Simulation summary

hexagonal BiSeBr (space group P6₃mc, hexagonal), +2.25% biaxial strain in the (0001) plane, other dimensions held / HSE06+D3 / theoretical direct band gap 2.038 eV / strain energy per atom 7.014 meV atom⁻¹ / average in-plane stress (tensile positive) 1.507 GPa; vs expt.: BiSeBr (Pnma): smallest direct gap = 1.54 eV (film, room-temperature photoluminescence peak)
CdBe6S7 (space group R3m) / DFT (r2SCAN) (remark: without LO-TO splitting) / highest optical phonon frequency at Γ 664 cm⁻¹